Simulation summary

At the HSE level, a neutral N vacancy (site 2 of 4) in ScAl5N6 (R3) (24-atom cell) shows a calculated largest E$_g$ near the Fermi energy of 1.521 eV, a calculated energy separation between the highest filled and lowest empty states of 0.581 eV, a net spin magnetic moment per cell of 0.999 μ_B and a maximum site-projected spin moment of 0.277 μ_B.

At the rev-vdW-DF2 level, Te$_6$O$_{11}$Br$_2$ (Cmcm) shows a calculated largest E$_g$ near the Fermi energy of 2.698 eV and a calculated energy separation between the highest filled and lowest empty states of 2.698 eV.

According to GGA-PBE, a neutral missing Ga atom (VGa) (site 2 of 2) in InGa$_2$AlO$_6$ (R3) (40 atoms per supercell) has a calculated largest E$_g$ near the Fermi energy of 2.529 eV and a calculated energy separation between the highest filled and lowest empty states of 0.000 eV.

At the rVV10 level, I substituting for Se (site 2 of 4) in MoSSe (P3m1) (1 in 12) shows a calculated largest E$_g$ near the Fermi energy of 0.396 eV and a calculated energy separation between the highest filled and lowest empty states of 0.000 eV. As measured, MoSSe (P3m1) has an optical gap of 1.68 eV (film, 1 layer, photoluminescence).

At the GGA-PBE level, a neutral missing Mg atom (VMg) (site 1 of 2) in Mg$_2$SnGeO$_6$ (R3) (40 atoms per supercell) shows a calculated largest E$_g$ near the Fermi energy of 2.090 eV and a calculated energy separation between the highest filled and lowest empty states of 0.117 eV.

At the vdW-DF-cx level, an I-on-Te substitution (ITe) (site 3 of 3) in ordered La$_2$S$_{1.5}$Te$_{1.5}$ (Cm) (1/9 substitution) shows a calculated largest E$_g$ near the Fermi energy of 0.847 eV and a calculated energy separation between the highest filled and lowest empty states of 0.000 eV.

According to HSE, an As-on-S substitution (AsS) (7-fold site) in K$_6$ZnS$_4$ (P6$_3$mc) (x_As = 12.5%) has a calculated largest E$_g$ near the Fermi energy of 1.606 eV, a calculated energy separation between the highest filled and lowest empty states of 0.000 eV, a net spin magnetic moment per cell of 1 μ_B and a maximum site-projected spin moment of 0.358 μ_B.

According to LAK, a neutral Ta interstitial in LaLuTa2O8 (C2) (24-atom cell) has a calculated largest E$_g$ near the Fermi energy of 2.870 eV and a calculated energy separation between the highest filled and lowest empty states of 0.562 eV.

According to PBE+D3, Al substituting for Si (site 3 of 3) in Sn2GeSi3N8 (Pm) (1 in 6) (remark: doubtful: the moment doesn't fit the electron count, so bands are partly filled on this k-mesh) has a calculated largest E$_g$ near the Fermi energy of 1.664 eV and a calculated energy separation between the highest filled and lowest empty states of 0.000 eV.

At the r²SCAN level, In substituting for Ti in HfZr2TiO8 (I-4) (1 in 4) shows a calculated largest E$_g$ near the Fermi energy of 3.745 eV and a calculated energy separation between the highest filled and lowest empty states of 0.000 eV.

According to PBE+D3(BJ), a neutral Cl self-interstitial (Cl$_{\mathrm{i}}$) in rock-salt cesium chloride (Fm-3m) (32 atoms per supercell) has a calculated largest E$_g$ near the Fermi energy of 4.570 eV and a calculated energy separation between the highest filled and lowest empty states of 0.000 eV. Measurements on undoped CsCl (Pm-3m) find a band gap of 8.3 eV.

According to r²SCAN, a Ge-on-N substitution (GeN) (site 6 of 6) in In$_2$GaAl$_3$N$_6$ (P3m1) (1/18 substitution) has a calculated largest E$_g$ near the Fermi energy of 0.620 eV and a calculated energy separation between the highest filled and lowest empty states of 0.000 eV.

At the GGA-PBE level, GeSi$_{11}$ (P-4m2) shows a calculated largest E$_g$ near the Fermi energy of 0.553 eV and a calculated energy separation between the highest filled and lowest empty states of 0.553 eV.

At the GGA-PBE level, GaAl$_3$Sb$_2$As$_2$ (Amm2) shows a calculated largest E$_g$ near the Fermi energy of 0.501 eV and a calculated energy separation between the highest filled and lowest empty states of 0.501 eV.

At the GGA-PBEsol level, a neutral Ge-on-Si antisite (next to 4 Si) in GeSi3 (R3m) (64-atom cell) shows a calculated largest E$_g$ near the Fermi energy of 0.419 eV and a calculated energy separation between the highest filled and lowest empty states of 0.419 eV.

At the HSE06@PBE level, ordered W$_{0.5}$Mo$_{0.5}$Te$_2$ (P-6m2) shows a calculated largest E$_g$ near the Fermi energy of 1.150 eV and a calculated energy separation between the highest filled and lowest empty states of 1.150 eV.